- B2Al4AsSb5 (P3m1, no. 156): r2SCAN energy of formation 0.03 eV/atom
- ordered Cs0.5Rb0.5NaS (P4mm, no. 99): vdW-DF2 elastic Debye temperature 199.6 K
- TlIn3P2Bi2 (C2): MACE-MPA-0 (machine-learned potential) energy of formation -0.02 eV/atom
- RbClF2 (R-3m, no. 166), on the lattice of KClF2: DD-RSH-CAM calculated band gap 9.14 eV
- half-Heusler MgPtSb (F-43m, no. 216): vdW-DF-cx calculated band gap 0.00 eV
- Pd4AuGaP (P4/mmm, no. 123): PBEsol calculated band gap 0.00 eV
- Pt3Ni2Au (P4/mmm, no. 123), at 2.5 GPa: PBEsol density of states within about 0.2 eV of the Fermi level 1.263 states/eV per atom, spin polarisation near the Fermi level -38.15 %, largest spin moment on one atom 0.699 μB
- trirutile-type MgTa2O6, -1.5% biaxial strain in the (001) plane: TASK calculated band gap 4.07 eV; vs observed: MgTa2O6 (P42/mnm): optical gap 4.28 eV (at an unstated temperature, from the absorption edge in transmission, on a single crystal)